DFT results

revPBE gives NaCeP$_{2}$Se$_{6}$ in P2$_{1}$/c a μ$_{spin}$(Ce) of 1.00 Bohr magnetons.

Measurements on V5Ge3 (I4/mcm) find a formation enthalpy of -331.8 kJ/mol (tetragonal, 298 K). r2SCAN+D3 predicts that V$_{5}$Ge$_{3}$ in I4/mcm has a ΔE$_{f}$ of -0.45 eV atom⁻¹.

BEEF-vdW gives L12 ZrRh$_{3}$ an isotropic shear modulus of 107 GPa, an effective isotropic Young modulus Y of 272 GPa, a polycrystalline Poisson's ratio ν of 0.273, an elastic constant C$_{11}$ of 300 GPa, an elastic constant C$_{12}$ of 151 GPa and an elastic constant C$_{13}$ of 151 GPa.

In the lab, Co2Al5 (P63/mmc) shows a formation enthalpy of -290 kJ/mol (experimental value quoted from de Boer et al.). HSE06+D3 predicts that Co$_{2}$Al$_{5}$ in P6$_{3}$/mmc has a ΔE$_{f}$ of -0.35 eV atom⁻¹.

r2SCAN+D4 predicts that GdAl$_{2}$ in Fd-3m has a μ$_{spin}$(Gd) of 7.34 Bohr magnetons.

As measured, AuSn (P63/mmc) has a volume of 22.35 Å³/atom (diffraction). DFT-HSE06 gives yuanjiangite (AuSn) an average volume per atom of 23.1 A^3/atom.

In the lab, Sb2Te2Se (R-3m) shows a = 4.178, c = 29.896 Å (rhombohedral tetradymite, 300 K, hexagonal setting, powder XRD). DFT-PBEsol gives tetradymite-type Sb$_{2}$Te$_{2}$Se a lattice parameter along the a axis of 4.181 angstrom and a unit cell dimension c of 29.538 angstrom.

Experiment gives CaS (Fm-3m) a static permittivity of 9.3. DFT-PBEsol gives rock-salt CaS in Fm-3m an ε$_{s}$ of 11.7.